Computed values

r²SCAN+rVV10 gives Ag2WS4 (I-42m) (+3% uniaxial strain along [100]) a lattice parameter c of 9.412 angstrom, a calculated density of 5.181 g/cm^3, an average nearest-neighbor distance of 2.322 angstrom, a minimum first-shell coordination distance d_min of S of 2.236 angstrom, a longest center-to-vertex distance in the S coordination polyhedron of 2.554 angstrom and a mean transverse strain ε_trans of -1.035 %. r²SCAN gives SrCa5S2Se4 (C2/m) an orientationally averaged electronic relative permittivity εr,∞ of 4.867 and a zero-frequency electronic refractive index (directional average) of 2.206. PBEsol gives β-Si₃N₄ (P6₃/m, No. 176) (3 GPa) a volume of 10 Å3/atom. In the lab, Si3N4 (P63/m) at ambient pressure shows a volume of 10.42 Å³/atom (diffraction). PET-OMAD-S (machine-learned potential) predicts that ordered KSe₀.₂₅S₀.₇₅ (P3m1, No. 156) has a ΔHf of -0.9 eV/atom. r²SCAN predicts that zinc-blende ZnSe (under biaxial strain of +1% in the (110) plane) has a volume of 23 Å3/atom. In experiments on unstrained ZnSe (F-43m), the volume is 22.55 Å³/atom (diffraction). optPBE-vdW gives MgZn₂S₃ (P3m1, No. 156) (under biaxial strain of +0.5% in the (0001) plane) a volume of 21 Å3/atom. HSE06 predicts that InP (Fm-3m, No. 225) (constrained to the ScP lattice) has a density of states N(E) averaged over approximately EF ± 0.2 eV of 0.387 states/eV per atom and an avg. Fermi velocity vF of 7.990 10⁵ m/s. HSE12 gives K₃ScCl₆ (R-3, No. 148) ([0001] axis strained uniaxially by +1.6%) a volume of 31 Å3/atom. r²SCAN predicts that Mo2RhAg (Pmmm) (remark: without LO-TO splitting) has a highest Γ-point phonon frequency of 231 cm⁻¹. PBEsol predicts that SrCaC₂O₆ (R-3, No. 148) has a ΔHf of -2.4 eV/atom. rVV10 gives W4Se3S3Te2 (P1) (remark: doubtful: it relaxed to a cell whose proportions differ from the given one's by over 8%) an electron effective mass m* of 0.54 m_e. MS1 gives Li2PdH6 (Fm-3m) a calculated Eg of 2.8 eV. PBE0 predicts that ordered Al₂Se₁.₅S₁.₅ (P1, No. 1) has a bulk modulus of 32 GPa. r²SCAN gives LaCu₄In (F-43m, No. 216) (under biaxial strain of -1% in the (001) plane) a volume of 16 Å3/atom. PET-MAD-S 1.6 (machine-learned potential) gives Zn₂TiO₄ (Pbam, No. 55) a volume of 11 Å3/atom. As measured, Zn2TiO4 (P4322) has a volume of 10.81 Å³/atom (diffraction). HSE06 predicts that BaHfIrAl (F-43m, No. 216) has an average nearest-neighbor distance of 2.970 angstrom, an a-axis length of 6.859 angstrom and an average of the 8 shortest interatomic distances from the Ba site of 2.970 angstrom.